RhI3 (C2/m) was studied in hybrid DFT (HSE06), where its calculated band gap equals 1.93 eV. Experimentally, it has an optical gap of 1.2 eV (powder).
Within r2SCANh, CdAlSbSe (R3m) is found to have a net magnetic moment of 0.00 μB per atom.
Within the study of a defect (r2SCAN, against HSE06's band edges), Co_i in ordered Cd0.25Zn0.75S (P-43m) is found to have a defect's formation energy in mid-gap, under the growth that favours it of 1.74 eV and an interstitial's formation energy in mid-gap, from its element of 1.74 eV.
Within r2SCAN+rVV10, with faces that a learned potential relaxed and DFT didn't, InSbSe (Pnma) is found to have a formation energy of a 5 nm particle, from slabs that a learned potential relaxed and DFT didn't of -0.307 eV per atom.